Computed values

r2SCAN gives Pd on the Ni site (site 2 of 4) in Pt₃Ni₄ (R3m) (with 25% palladium) an electronic density of states near the Fermi level (within about 0.4 eV) of 0.848 states/eV per atom, a spin polarisation in the vicinity of the Fermi level of -48.79 %, a net magnetic moment of the simulation cell (spin only) of 3.878 μB and a largest on-site spin moment of 1.138 μB.
LDA predicts that Au substituting for Zn in Ti2ZnSb3 (P-4m2) (1 in 4) (remark: doubtful: it includes the strain energy of another functional's geometry) has an energy of substitution of 0.10 eV.
HSE06 predicts that SrMgH₄ (Cmc2₁) has a calculated largest eigenvalue gap in the neighborhood of the Fermi level of 3.712 eV and a calculated energy separation between the highest filled and lowest empty states of 3.712 eV.
r2SCAN+rVV10 predicts that Au on the Pd site in Ti₆PdIn (Pm3̄) (1 of 4 replaced) has an energy of substitution of -0.29 eV.
optB88-vdW predicts that vanadium on the Nb site in 1T-NbSe₂ (1 of 9 replaced) has an electronic density of states near the Fermi level (within about 0.4 eV) of 0.524 states/eV per atom, a spin polarisation in the vicinity of the Fermi level of -0.91 % and a largest on-site spin moment of 1.428 μB.
r2SCAN gives a neutral Pt antisite on the Sc site (next to 8 Pt and 6 Sc) in Sc₅Pt₄Ga (P4/mmm) (pure-element reservoirs, 40-atom supercell) (remark: doubtful) a ΔEf of 0.84 eV.
r2SCAN gives NbVO₅ (100) (P4/nmm) (13.5 Å thick film) an electron affinity χ of 5.72 eV.
SG4 predicts that Ni₆SiS₂ (100) (I4mm) (6.9 Å thick film) has an electronic density of states near the Fermi level (within about 0.2 eV) of 0.783 states/eV per atom.
r2SCAN+SOC gives Hf on the Ta site (site 1 of 4) in Ti₃Ta₄SiC₄ (P3m1) (1 of 16 replaced) an electronic density of states near the Fermi level (within about 0.4 eV) of 0.414 states/eV per atom.
rMS-RPBEl gives Cd on the Fe site in Sc₂FeS₄ (I4₁/amd) (1 of 4 replaced) an electronic density of states near the Fermi level (within about 0.4 eV) of 0.153 states/eV per atom, a spin polarisation in the vicinity of the Fermi level of -96.27 %, a net magnetic moment of the simulation cell (spin only) of 12 μB and a largest on-site spin moment of 3.372 μB.
HSE06 gives NbRuP (001) (Pnma) (3.6 Å thick film) an E_vac − EF of 4.07 eV.
SCAN gives a neutral Sn vacancy in K2SnHfSe4 (P2/m) (32-atom cell, from the pure elements) (remark: doubtful: it includes the strain energy of another functional's geometry) a ΔEf of 1.15 eV.
HSE06 predicts that Ca₂SnO₄ (Pbam) has a length of lattice vector a of 5.737 Å, a cell length b of 9.741 Å and a c lattice constant of 3.260 Å. Experiment gives Ca2SnO4 (Pbam) a = 5.754, b = 9.702, c = 3.266 Å (diffraction, on the paper's own axes).
OFR2 gives the (11-20) surface of Na2ZrTeO6 (R-3) (8.3 Å film) (remark: doubtful: it includes the strain energy of another functional's geometry) a surface energy of 1.40 J/m2.
PBEsol predicts that Ga₂AlNAs₂ (010) (Cm) (5.6 Å thick film) has an electron affinity χ of 4.61 eV.
MS-PBEl gives a neutral Ag antisite on the Pd site (site 2 of 5) in MnPd₁₄Ag (P4/mmm) (pure-element reservoirs, 32-atom supercell) (remark: doubtful: it includes the strain energy of another functional's geometry) a ΔEf of -0.14 eV.
PBE0 gives SrScCuTe₃ (Cmcm) a calculated band-gap energy of 1.59 eV.
PET-OMat-S (machine-learned potential) gives Mo5B2P (I4/mcm) a bulk modulus B of 266 GPa.
SevenNet-0 (machine-learned potential) gives a neutral Al antisite on the Au site in Mg₃Y₃Au₂Al (P6̄2m) (pure-element reservoirs, 27-atom supercell) a ΔEf of 1.03 eV.
r2SCAN predicts that Ta on the Nb site in YNbN₂ (P6₃/mmc) (1 of 8 replaced) has a length of lattice vector a of 3.187 Å, a c lattice constant of 11.06 Å, an average nearest-neighbor distance at the 6-coordinate dopant site of 2.234 Å and a ΔV/V (per-atom volumes) of -0.106 %.
r2SCAN0 predicts that NaGaTe2 (I-42d) has a calculated band-gap energy of 3.28 eV.
AM05 gives Au on the Pt site in L12-ordered Fe₃Pt (1 of 8 replaced) (remark: doubtful: it includes the strain energy of another functional's geometry) an energy of substitution of 0.69 eV.
HSE06 predicts that a neutral Zn-site vacancy (site 5 of 6) in Zn₂STe (Cm) (pure-element reservoirs, 36-atom supercell) (remark: doubtful: it includes the strain energy of another functional's geometry) has a ΔEf of 3.75 eV.
PBEsol predicts that Ta₇Mo (100) (I4/mmm) (6.9 Å thick film) has a calculated band-gap energy of 0.00 eV.
LDA gives Tl₃TiOF₅ (P1) a calculated largest eigenvalue gap in the neighborhood of the Fermi level of 3.446 eV and a calculated energy separation between the highest filled and lowest empty states of 3.446 eV.
r2SCAN predicts that a neutral Sb antisite on the Ni site in Ni₃Sb (Pm3̄n) (cell size N_atoms = 32) has an average nearest-neighbor outward relaxation at the defect site of 0.060 Å and a largest displacement of a host atom of 0.689 Å.
r2SCAN+SOC predicts that a neutral C-on-Si antisite (site 4 of 4) in TaSi2C3 (Cm) (36-atom cell, from the pure elements) (remark: doubtful: it includes the strain energy of another functional's geometry) has a ΔEf of 3.52 eV.
r2SCAN+rVV10 predicts that a neutral Mg-site vacancy (site 2 of 7) in Mg₁₄NiSn (Amm2) (cell size N_atoms = 32) has an electronic density of states near the Fermi level (within about 0.4 eV) of 0.373 states/eV per atom.
PBEsol predicts that Na on the Sr site (site 2 of 2) in Sr₄RuGaO₈ (Cmmm) (with 12.5% sodium) (remark: not the ground state) has a net magnetic moment of the simulation cell (spin only) of 5 μB and a largest on-site spin moment of 1.305 μB.
HISS gives Fe on the Al site in PdAl₂ (Fm3̄m) (1 of 16 replaced) an electronic density of states near the Fermi level (within about 0.4 eV) of 0.329 states/eV per atom, a spin polarisation in the vicinity of the Fermi level of 0.10 %, a net magnetic moment of the simulation cell (spin only) of 3.154 μB and a largest on-site spin moment of 3.225 μB.
r2SCAN gives In substituting for Ga in GaAl3Sb4 (Pm) (1 in 4) an energy of substitution of 0.00 eV.
HSE06+D3 gives a 2D form of ZrS₂I₂ (P1̄) (2 ML) a calculated Eg^dir of 2.269 eV.